NiPS₃ (space group C2/m)
functional: r2SCAN+D3
heat of formation: -0.43 eV per atom

claudetite (As₂O₃) (space group P2₁/c)
functional: HSE06
heat of formation: -1.21 eV per atom
expt.: formation enthalpy -654.7 kJ/mol, or -1.357 eV/atom (298.15 K, critical compilation of thermochemical measurements)

EuSe₂ (space group I4/mcm)
functional: revPBE
heat of formation: -1.28 eV per atom

Rb₂CO₃ (space group P2₁/c)
functional: MS2
heat of formation: -1.76 eV per atom
expt.: formation enthalpy -269.6 kcal/mol, or -1.949 eV/atom (298 K)

BaSn5 (space group P6/mmm)
functional: r2SCANh
heat of formation: -0.26 eV per atom

CsTi3Bi5 (space group P6/mmm)
functional: r2SCAN+D4
heat of formation: -0.38 eV per atom

alpha-CaSiN₂
functional: LDA
heat of formation: -1.58 eV per atom

SrSn₂Se₄ (space group Fdd2)
functional: optB88-vdW
heat of formation: -0.87 eV per atom

HgSO₄ (space group Pmn2₁)
functional: rVV10
heat of formation: -1.06 eV per atom
expt.: formation enthalpy -707.5 kJ/mol (298 K)

Bi₂O₂Se (space group I4/mmm)
functional: rVV10
heat of formation: -1.08 eV per atom
expt.: formation enthalpy -438 kJ/mol (give or take 0.035, at 298 K, from decomposition pressures)

LBO (LiB₃O₅) (space group Pna2₁), r2SCAN-optimized structure
functional: RPA
heat of formation: -2.63 eV per atom
expt.: formation enthalpy -2.69 eV/atom (orthorhombic, 298 K)

MnWO₄ (space group P2/c)
functional: HSEsol
heat of formation: -2.23 eV per atom
expt.: formation enthalpy -1305 kJ/mol (monoclinic, 298 K)

Nd4InSbS9 (space group P43212)
functional: vdW-DF2
heat of formation: -1.68 eV per atom

IrSi₃ (space group P6₃mc)
functional: MS2
heat of formation: 0.29 eV per atom

Zn₃P₂S₈ (space group P-4n2)
functional: BEEF-vdW
heat of formation: -0.48 eV per atom

rock-salt YbS
functional: r²SCAN
heat of formation: -2.46 eV per atom
expt.: formation enthalpy -97.9 kcal/mol (298 K)